hexagonal MoVTe4 (P-6m2), -1.5% equibiaxial strain in (0001) | DFT (r2SCAN) | net magnetic moment μ: 0.17 μB/atom
rhombohedral GaCrO3 (R3c) | MACE-MPA-0 (machine-learned potential) | V/N: 10.2 A^3/atom
hexagonal WN2 (tungsten dinitride) (P6_3/mmc) | DFT (PBEsol) | formation enthalpy: -0.73 eV per atom
zinc-blende gallium(III) arsenide (F-43m) | DFT (LDA) | calculated bandgap: 0.51 eV [measured: band gap = 1.42 eV (sphalerite, 298 K)]
Ti2NbN3 (Immm), +2.25% biaxial strain in the (001) plane | SevenNet-l3i5 (machine-learned potential) | strain energy Es: 14.54 meV per atom | mean biaxial stress (tension positive): 10.30 GPa
β-silicon nitride, uniaxial strain ε = -3% along [1-100] | CHGNet 0.3.0 (machine-learned potential) (remark: without LO-TO splitting) | top zone-centre optical mode: 960 cm⁻¹ [measured: unstrained Si3N4 (P63/m): highest zone-centre phonon = 1047 cm⁻¹ (Raman)]
MoWP2I2 (P-6m2), at 3 GPa | PBE+D3(BJ) | density of states within about 0.2 eV of the Fermi energy: 0.602 states/eV per atom
Pt3Ge3BC (Amm2) | DFT (PBE) | calculated bandgap: 0.00 eV
SrFe2HfO6 (R3), +1% biaxial strain in the (0001) plane | DFT (r2SCAN) (remark: doubtful) | direction-averaged hole mass mh (harmonic mean): 2.895 m_e
cubic MnNi2P (Fm-3m) | MACE-MPA-0 (machine-learned potential) (remark: without LO-TO splitting) | top zone-centre optical mode: 254 cm⁻¹
MoTe2, sheet, +3% biaxial strain in its plane | DFT (PBE) | electron work function: 4.67 eV
trigonal ZrMoS3Te (P3m1) | r²SCAN+rVV10 | calculated bandgap: 0.00 eV
rhombohedral K2BiSbO6 (R3), -3% equibiaxial strain in (10-10) | DFT (PBE) | unit cell dimension c: 18.00 Å | mass per unit volume: 5.124 g/cm³ | ⟨dNN⟩: 2.152 Å | shortest center-to-vertex distance in the Bi coordination polyhedron: 2.123 Å | first-shell Bi bond distance (max.): 2.174 Å | strain along the (10-10) plane normal: 2.131 %
wurtzite-stannite Cu2MnGeS4, shear strain of +4.5% between the [001] and [100] directions | TASK | net magnetic moment μ: 0.62 μB/atom
Ba2LiAlO4 (P4/mmm) | SevenNet-0 (machine-learned potential) | formation enthalpy: -2.46 eV per atom
monoclinic MnBr2 (manganese dibromide) (C2/m), +1.6% (001) biaxial strain, out-of-plane dimension fixed | r²SCAN+rVV10 | net magnetic moment μ: 0.00 μB/atom
wurtzite zinc(II) oxide (P6_3mc), under 10 GPa | HSE06@PBE | calculated bandgap: 2.62 eV [measured: ZnO (P63mc) at ambient pressure: band gap = 3.4 eV (0 K)]
trigonal InBPAs (P3m1) | DFT (PBE) | V/N: 19.3 A^3/atom
CoZnAsBr (R3m), -1.2% biaxial strain in the (0001) plane | DFT (PBEsol) | density of states within about 0.2 eV of the Fermi energy: 0.330 states/eV per atom | average electron speed at the Fermi level: 3.472 10⁵ m/s | strain energy Es: 1.689 meV per atom | mean biaxial stress (tension positive): -1.109 GPa
hexagonal Co2Si (dicobalt silicide) (P6_3/mmc) | MACE-MPA-0 (machine-learned potential) | formation enthalpy: -0.39 eV per atom [measured: Co2Si (Pnma): formation enthalpy = -114 kJ/mol (298 K)]
cubic HgSb3 (Pm-3m) | MACE-MPA-0 (machine-learned potential) | frequency of the lowest Γ-point optical mode (negative values denote imaginary frequencies): -73.27 cm⁻¹
monoclinic TaNbO5 (Pm), +0.8% equibiaxial strain in (001) | PET-OMAD-S (machine-learned potential) | V/N: 13.9 A^3/atom
SnGe2O6 (C222) | PBEsol+D3(BJ) (remark: doubtful) | direction-averaged hole mass mh (harmonic mean): 3.249 m_e
wurtzite SiGe | DFT (r2SCAN) | energy difference ΔE with respect to the I-4m2 phase: -417.7 meV per atom